intermetallic FePdPt2 [No. 47], strained +2.25% in shear between [010] and [100] / LDA (VWN) / N(E) within ~0.4 eV of E_F 1.049 states/eV per atom / maximum site-projected spin moment 3.184 μB
copper indium oxide CuIn5O8 [No. 216], +1% uniaxial strain parallel to [001] / DFT (PBE) / N(E) within ~0.4 eV of E_F 0.231 states/eV per atom / strain-induced change in total energy 0.362 meV/atom / σ (uniaxial, tension positive) 0.932 GPa
FeSn2 [I4/mcm], spins ferromagnetic / DFT (PBEsol) / N(E) within ~0.4 eV of E_F 0.630 states/eV per atom / spin polarization ratio near the Fermi energy -33.60 % / maximum site-projected spin moment 1.576 μB; vs measured: FeSn2 (tetragonal, I4/mcm): ordered moment 1.6 μB (for Fe, neutron diffraction)
HfZrSi3Ge [Cm] / r2SCAN meta-GGA / N(E) within ~0.4 eV of E_F 0.282 states/eV per atom
magnesium silver antimonide Mg14AgSb [No. 187], +2% uniaxial strain parallel to [0001] / DFT (PBEsol) / N(E) within ~0.4 eV of E_F 0.391 states/eV per atom / strain-induced change in total energy 1.732 meV/atom / σ (uniaxial, tension positive) 1.339 GPa
cobalt nickel silicide CoNi3Si8 [No. 47] / r2SCAN meta-GGA (remark: doubtful: the k-mesh, or the interpolation on it, may be too coarse) / N(E) within ~0.4 eV of E_F 0.159 states/eV per atom
cobalt tin sulfide Co3Sn2S2 [No. 166], in the ferromagnetic phase / DFT (PBEsol) / N(E) within ~0.4 eV of E_F 0.539 states/eV per atom / spin polarization ratio near the Fermi energy 17.14 % / maximum site-projected spin moment 0.315 μB; vs measured: Co3Sn2S2 (rhombohedral shandite, R-3m): ordered moment 0.3 μB (for Co, earlier transport measurements as cited)
indium vanadium selenide InVSe4 [No. 31], (001) plane strained biaxially by +1.6%, remaining dimensions unchanged / DFT-LDA (remark: doubtful: the average over energy may be far from the value at the Fermi level itself, and can even change the other way) / N(E) within ~0.4 eV of E_F 0.601 states/eV per atom